Within DFT (PBE), Na3POS3 (space group #36) is found to have a mean atomic volume of 21.1 A^3/atom. When Na3POS3 (Cmc21) is measured, the volume is 20.36 Å³/atom (diffraction).

ThV2O7 (space group I4/mmm) was studied in DFT (r2SCAN), where its mean atomic volume equals 12.2 A^3/atom. In the lab, ThV2O7 (Pna21) shows a volume of 14.23 Å³/atom (293 K, diffraction).

Within DFT (PBE), CsGaSe2 (space group #122) is found to have a mean atomic volume of 33.8 A^3/atom.

ScMn3Co8Si4 (space group #221) was studied in DFT (r2SCAN), where its mean atomic volume equals 11.2 A^3/atom.

Within DFT (PBE), Li2YScMg2Si3 (space group Pm) is found to have a mean atomic volume of 19.6 A^3/atom.

Lu3C2Cl (space group #164) was studied in DFT (r2SCAN), where its mean atomic volume equals 17.1 A^3/atom.

AgScTe2 (space group P3m1) was studied in hybrid DFT (HSE06), where its mean atomic volume equals 29.4 A^3/atom.

GdCoSi2 (space group Cmcm) was studied in DFT (r2SCAN), where its mean atomic volume equals 16.3 A^3/atom.

Na2SbAsSe4 (space group #1) was studied in DFT (r2SCAN), where its mean atomic volume equals 27.5 A^3/atom.

Within DFT (r2SCAN), Fe6Rh2N (space group #65) is found to have a mean atomic volume of 12.2 A^3/atom.

Na2MgSe2 (space group #14) was studied in r2SCAN+rVV10, where its mean atomic volume equals 24.2 A^3/atom.

Lu2O2(SO3) (space group #9) was studied in DFT (r2SCAN), where its mean atomic volume equals 12.1 A^3/atom.

PbPdBr6 (space group #84) was studied in r2SCAN+rVV10, where its mean atomic volume equals 29.6 A^3/atom.

PbMgF6 (space group R-3) was studied in r2SCAN+rVV10, where its mean atomic volume equals 13.1 A^3/atom. In experiments on PbMgF6 (R-3), the volume is 13.88 Å³/atom (diffraction).

Within DFT (PBE), orthorhombic perovskite LaGaO3 is found to have a mean atomic volume of 12.2 A^3/atom. Measurements on LaGaO3 (Pnma) find a volume of 11.78 Å³/atom (diffraction).

Within DFT (r2SCAN), NaLaOsH6 (space group #216) is found to have a mean atomic volume of 10.9 A^3/atom.